First-principles data

[PBEsol] Al3P2As (#119) (remark: without LO-TO splitting): maximum zone-center phonon frequency (no LO-TO splitting) = 436 1/cm
[LDA] lithium zirconium nitride (Li2ZrN2) (#164), uniaxially strained by -1% along [11-20]: calculated band gap Eg = 1.6 eV
[PBEsol] W2NbC3 (#187): mass density = 12.97 g cm⁻³, mean nearest-neighbour distance = 2.192 Å, a = 2.935 Å, lattice parameter c = 8.528 Å, mean Nb-site bond distance (CN = 6) = 2.259 Å
[SCAN] Rb2NaRhF6 (#225): CBM effective mass = 1.99 m_e
[PET-OMAD-S (machine-learned potential)] LiCoSe2 (#166) (remark: without LO-TO splitting): maximum zone-center phonon frequency (no LO-TO splitting) = 269 1/cm
[PBE] rock-salt niobium carbide (#225): cell volume per atom = 11 Å³ per atom [observed: volume 11.16 Å³/atom (diffraction)]
[LDA] Al2PAs (P-4m2), +3% biaxial strain in the (001) plane: calculated minimum direct energy gap = 1.121 eV
[PBEsol] W2Ag (I4/mmm): ρλ figure of merit for c-axis transport = 12.35 10⁻¹⁶ Ω m²